Task: estimate the GGA-PBE result for Na2Bi2O3Se (Imm2).
Answer: energy of formation -1.1 eV per atom

Task: estimate the PW91 result for Sc2Ge2Te5 (P-3m1) (under uniaxial strain of -1.5% in the [1-100] direction).
Answer: calculated band gap 0.6 eV

Q: What does LDA give for CaZrO2Se (P4/mmm) (remark: without LO-TO splitting)?
A: The top optical phonon is 498 cm⁻¹.

Q: What does LDA give for InLiO (P4222)?
A: The calculated band gap is 0.0 eV.

Task: estimate the GGA-PBEsol result for cubic perovskite SrNbO3 (Pm-3m) (+1.2% biaxial strain parallel to (001)) (remark: doubtful: the k-mesh, or the interpolation on it, may be too coarse).
Answer: density of states at the Fermi level 0.245 states/eV per atom

Task: estimate the r²SCAN result for YScSi2O7 (C2) (+3.6% biaxial strain parallel to (001)).
Answer: static permittivity 11

Q: What does r²SCAN give for ordered Sn0.125Ge0.125Si0.75 (R3m)?
A: The elastic Debye temperature is 489.0 K.

Q: What does GGA-PBEsol give for TaWO5 (Amm2) (+4.5% biaxial strain in the (100) plane, other dimensions held)?
A: The mean distance to the nearest neighbour is 1.938 Å, the shortest distance from O to its first shell of neighbours is 1.846 Å and the longest distance from O to its first shell of neighbours is 2.130 Å.

Task: estimate the PBE+U result for NaAgNi2O3 (P212121).
Answer: largest spin moment on one atom 1.760 μB

Task: estimate the TPSS result for Pb2FeBiO6 (Fm-3m) (remark: not the ground state).
Answer: largest spin moment on one atom 2.391 μB

Q: What does GGA-PBEsol give for Sr3NCl3 (Pm-3m)?
A: The hole mass (harmonic mean over directions) is 0.528 m_e, the shear modulus (Hill average) is 29.24 GPa, the Young's modulus (Hill average) is 72.58 GPa, the elastic constant C11 is 110.3 GPa and the elastic constant C12 is 14.99 GPa.

Q: What does PBE+rVV10L give for GaIn2 (I4/mmm)?
A: The volume is 24 Å³ per atom.

Q: What does rigid-ion Morse (force field) give for GeZrO4 (Cmmm) (remark: without LO-TO splitting)?
A: The top optical phonon is 956 cm⁻¹.
Experiment gives GeZrO4 (I41/a) a highest zone-centre phonon of 802 cm⁻¹ (powder, Raman spectroscopy).

Q: What does GLLB-SC give for GaAl2P3 (P3m1)?
A: The calculated band gap is 2.7 eV.

Q: What does PET-OMat-S (machine-learned potential) give for C15 CaPd2 (Fd-3m)?
A: The bulk modulus is 90 GPa.

Q: What does LDA give for cubic perovskite BaGeO3 (Pm-3m)?
A: The volume is 12 Å³ per atom.